Computed values

crystal  space group  theory  result  observed
orthorhombic URe₂  -  DFT-r2SCAN  mean atomic volume 18.2 Å³/atom  volume = 18.12 Å³/atom (diffraction)
Tl₃Ce₂USe₆  #12  DFT-HSE06  calculated direct band gap 1.54 eV  -